Simulation summary

PET-OMat-S (machine-learned potential) predicts that ZnS in P3m1 has an atomic volume of 20.2 A^3/atom. When ZnS (16-layer polytype, P63mc) is measured, the volume is 19.78 Å³/atom (diffraction).
PBEsol predicts that hexagonal Mg2Ni (-2.4% biaxial strain in the (10-10) plane) has a D(E) averaged from about 0.4 eV below to about 0.4 eV above EF of 0.469 states/eV per atom, an elastic strain energy of 9.183 meV atom⁻¹ and an average in-plane stress (σxx + σyy)/2 (tensile > 0) of -3.807 GPa.
r²SCAN gives ZrOs2 in P63/mmc (at 1.5 GPa) a lattice parameter along the a axis of 5.191 Å, a lattice constant c of 8.566 Å, a ρ_calc of 15.67 g/cc, a mean nearest-neighbour (NN) spacing of 2.704 Å, a shortest Os–neighbor distance in the first coordination shell of 2.504 Å and a first-shell Os bond distance (max.) of 3.077 Å. Experiment gives ZrOs2 (MgZn2 type (C14), P63/mmc) at ambient pressure a = 5.189, c = 8.526 Å.
HSE06@PBE gives ZrSi7C8 in #156 a calculated direct band gap of 1.896 eV.